First-principles data

[rMS-RPBEl] RhBaSi (P2₁3), (110)-plane biaxial strain: -3%, cell clamped out of plane: calculated band-gap energy = 0.00 eV
[HSE06+BSE] Bi₄MgO₈ (P1̄): median optical transition energy E_med = 5.178 eV
[CAM-B3LYP] VCrCl4I2 (C2/m) (remark: not the ground state): largest local magnetic moment (spin contribution) = 2.926 Bohr magnetons
[HSE06] Au₂PtSc (P4/mmm): density of electronic states g(E) within roughly 0.2 eV on either side of the Fermi level = 0.554 states/eV per atom, Fermi-surface average of vF = 4.746 10⁵ m/s
[PET-OMAD-S+D3(BJ) (machine-learned potential)] C12H18Cd2Cl4N6Te2 (P-1) (remark: without LO-TO splitting): ω_max(Γ) = 3278 cm-1
[PBEsol] Ni₄CoY₂Si₃ (P4̄m2), under 6 GPa: magnetization M = 0.19 μ_B/atom
[PBEsol] PdCsO₆Br (P312): elastic stiffness c33 = 64.69 GPa, elastic stiffness c44 = 12.46 GPa, polycrystalline Poisson's ratio ν (Hill average) = 0.308, longitudinal wave velocity of the polycrystalline aggregate = 4.405 km/s, aggregate shear-wave velocity VS = 2.322 km/s, ΘD (elastic) = 304.9 K
[SCAN+rVV10] Mg2HgZnS4 (I-42m), +2.25% shear strain between [100] and [001]: calculated Eg^dir = 2.049 eV
[PBEsol] InHg₂AgS₄ (Pmn2₁): lowest zone-centre optic mode frequency (negative when imaginary) = 23.30 cm-1
[N12-SX] UAsTe (I4/mmm): calculated band-gap energy = 0.00 eV; vs experiment: band gap = 0 eV (UGeTe type, metallic, no gap)
[HSE06] cubic perovskite lanthanum manganite: magnetization M = 0.80 μ_B/atom
[r2SCANh] pyrite-type GeN₂ (Pa3̄), uniaxial strain ∥ [111]: -3%: calculated Eg^dir = 4.589 eV, median optical transition energy E_med = 10.13 eV
[HSE06] Ga₅InZn₂Sr₂ (C2): density of electronic states g(E) within roughly 0.2 eV on either side of the Fermi level = 0.250 states/eV per atom
[PBEsol] TiCr₄Se₈ (P3̄m1): magnetization M = 0.82 μ_B/atom
[WC] Ta2Zn (Fmmm), +2% uniaxial strain along [010], other dimensions held: spectral reflectance at 589 nm = 53.87 %, index of refraction n for 589 nm light = 3.125, extinction coefficient at 589 nm = 3.175, index of refraction n for 193 nm light = 1.365, extinction coefficient at 193 nm = 2.452
[mBEEF] Pd₁₂W₂V (I4/m): density of electronic states g(E) within roughly 0.4 eV on either side of the Fermi level = 0.753 states/eV per atom
[HSE06] SiO2 (Cc): cell volume per atom = 15.7 Å³/atom; vs experiment: volume = 14.65 Å³/atom (diffraction)
[PET-OMat-S (machine-learned potential)] Au₃Ge (Imm2): lowest zone-centre optic mode frequency (negative when imaginary) = 45.75 cm-1
[PBEsol] Y₂Si₂Se₇ (C2/m) (remark: without LO-TO splitting): ω_max(Γ) = 422 cm-1
[PET-MAD-S 1.6 (machine-learned potential)] In₅AgY₆ (Cmmm), uniaxial strain ∥ [001]: +0.8%: cell volume per atom = 26.2 Å³/atom
[r2SCAN] Ga₆HgCa (P4/mmm), under 5 GPa: cell volume per atom = 19.3 Å³/atom
[LDA] BiInTlH (P3m1): elastic stiffness c44 = 25.63 GPa, polycrystalline Poisson's ratio ν (Hill average) = 0.276
[r2SCAN] Ga5PAs2Sb2 (I-4m2): aggregate shear-wave velocity VS = 2.836 km/s, ΘD (elastic) = 321.9 K
[mBEEF] MgPb3Se4 (P-43m) (remark: doubtful): electron band mass = 0.48 m_0
[PBEsol] RbCo3O6 (C2/m): E_f = -1.30 eV atom⁻¹
[r2SCAN+rVV10] Ga₄BN₄As (R3m), under 2 GPa: ΔV/V0 = -2.496 %
[r2SCAN] AlIn₄P₃As₂ (Imm2): calculated band-gap energy = 0.86 eV
[LDA] Ir₂CoFe₁₃ (P4/mmm): density of electronic states g(E) within roughly 0.4 eV on either side of the Fermi level = 0.935 states/eV per atom, electron spin polarization in an energy window around EF = 4.87 %, largest local magnetic moment (spin contribution) = 2.493 Bohr magnetons
[HSE12s] In₄Ir₂Mn (R3̄m) (remark: not the ground state): calculated band-gap energy = 0.00 eV
[r2SCAN] NiPdPt₂Co₂ (P4mm): magnetization M = 1.01 μ_B/atom
[MACE-MPA-0 (machine-learned potential)] RuLiSrBaO₆ (F4̄3m): lowest zone-centre optic mode frequency (negative when imaginary) = -59.79 cm-1
[LAK] LaCo2Zn2 (I4/mmm), on the lattice of LaPt2Zn2: magnetization M = 0.54 μ_B/atom